Simulation summary

Formula & Symmetry & Functional & Formation energy from the elements [eV per atom] & experiment \\
\hline
Ni$_3$In & Pm$\bar{3}$m, #221 & r2SCAN & -0.04 & Ni3In (P63/mmc): formation enthalpy = -46.93 kJ/mol, or -0.1216 eV/atom (298.15 K, experimental value quoted from Schmid) \\